Within GFN1-xTB (tight binding), Ga3 N4 Sb1 [Pm, no. 6] is found to have a bulk modulus B of 107 GPa.
ZrO2 [P42/nmc] was studied in PET-MAD-S 1.6 (machine-learned potential), where its bulk modulus B equals 180 GPa. In experiments on ZrO2 (phase not stated), the bulk modulus is 212 GPa.
Nb3TaN4 [Pm-3m] was studied in MACE-MPA-0 (machine-learned potential), where its bulk modulus B equals 335 GPa.
Bi1 S1 Sb1 Te2 [R3m, no. 160] was studied in DFT-LDA, where its bulk modulus B equals 56 GPa.
Within SevenNet-l3i5 (machine-learned potential), Ca2SiCO6 [R32] is found to have a bulk modulus B of 66 GPa.
Within DFT (PBE), h-ScN [P63/mmc] is found to have a bulk modulus B of 158 GPa. In experiments on ScN (Fm-3m), the bulk modulus is 221 GPa (powder, synchrotron XRD in a diamond anvil cell to 53.9 GPa).
Hf2 Pd1 [I4/mmm, no. 139] was studied in DFT (PBEsol), where its bulk modulus B equals 150 GPa.
Hg1 Pb1 Te2 [R-3m, no. 166] was studied in optB88-vdW, where its bulk modulus B equals 40 GPa.